Computed values

spinel MnFe2O4 (Fd-3m); BEEF-vdW, with its ensemble's spread; E_f -1.43 eV/atom [experimental value: formation enthalpy = -292.8 kcal/mol, or -1.814 eV/atom (spinel, 298 K, galvanic cell EMF)]
BaMgF4 (Cmc21); DFT-LDA; incompressibility 66 GPa [experimental value: bulk modulus = 60.65 GPa (orthorhombic, 293 K, adiabatic, Hill average of single-crystal constants, ultrasonic pulse)]
A15 Mo3Al (Pm-3n); revPBE+D3; atomic volume 14.6 Å3/atom
η-Ti4Ni2O; revPBE; atomic volume 13.2 Å3/atom [experimental value: volume = 12.98 Å³/atom (diffraction)]